Within DFT-LDA, PbGeGa2F10 (C2, #5) (remark: doubtful) is found to have a directionally averaged hole effective mass (harmonic mean) of 4.975 m_e.
Within r²SCAN+D3(BJ)-ATM, SnO (P212121, #19) is found to have an E_form of -1.32 eV/atom. When SnO (P4/nmm) is measured, the formation enthalpy is -285.8 kJ/mol (298 K, Barin thermochemical tables).
A (110) slab of MgScNiCu (F-43m, #216) (t_film = 6.6 Å) was studied in PET-OMat-S (machine-learned potential), where its surface formation energy equals 1.21 J/m^2.
Within vdW-DF2, ordered LaP0.5As0.5 (P4/mmm, #123) is found to have a mean density of states in a window of roughly ±0.4 eV centred on EF of 0.152 states/eV per atom.
Within r²SCAN+D3(BJ), neutral v_S (site 3 of 3) in TiSn3S6Se2 (P-3m1, #164) (simulation box of 36 atoms) is found to have a total spin magnetic moment of the cell of 1.911 μ_B and a highest spin magnetic moment among all atomic sites of 0.535 μ_B.
Si_P in InGaPSb (P3m1, #156) (doped with 25% silicon) was studied in GGA-PBEsol, where its a-axis lattice constant equals 4.141 Å, its length of lattice vector c equals 7.195 Å, its ⟨d⟩ from the doped site to its 4 NNs equals 2.467 Å and its relative change in volume per atom equals -0.942 %.
BaLaNO (Pca21, #29) was studied in rVV10, where its calculated band gap Eg equals 0.80 eV.
Within GGA-PBEsol, Mn2AlSi (P4/mmm, #123) is found to have a mean density of states in a window of roughly ±0.2 eV centred on EF of 0.956 states/eV per atom, a mean Fermi speed of 2.682 10⁵ m/s, a spin polarization near EF of -75.47 %, a shear modulus (VRH average) of 78.67 GPa, a Hill-averaged Young's modulus of 208.3 GPa and a C11 of 252.6 GPa.
Within r²SCAN, a (110) slab of MgLaAgIn (F-43m, #216) (t_film = 7.7 Å) is found to have a mean distance to the closest neighbouring atom of 3.048 Å, a film thickness measured between the outermost atomic centers of 5.915 Å and a shortest nearest-neighbor distance of 2.996 Å.
Within HSE, TiCu2Ag6 (Immm, #71) (remark: doubtful: it includes the strain energy of another functional's geometry) is found to have an E_form of 0.11 eV/atom.
Within TASK, As_Si (site 2 of 2) in BaSi2 (R-3m, #166) (site fraction 1/16) is found to have a mean density of states in a window of roughly ±0.4 eV centred on EF of 0.192 states/eV per atom.
Within r²SCAN, ScAuAg (P4/mmm, #123) is found to have an E_form of -0.62 eV/atom.
Pb4CdS5 (I4) was studied in GGA-PBEsol, where its average volume per atom equals 24.6 Å3/atom.
Within PET-MAD-S 1.6 (machine-learned potential), neutral v_Pd in YRhPdIn (F-43m, #216) (32-atom supercell, elemental reference states) is found to have an energy of formation of 1.13 eV.
Sc2VO5 (I-4, #82) was studied in r²SCAN, where its a-axis lattice constant equals 7.775 Å and its length of lattice vector c equals 14.54 Å. Measurements on it find a = 7.79, c = 14.605 Å (296 K, diffraction).
BaSrZn2 (R3m) was studied in HSE, where its mean density of states in a window of roughly ±0.4 eV centred on EF equals 0.823 states/eV per atom.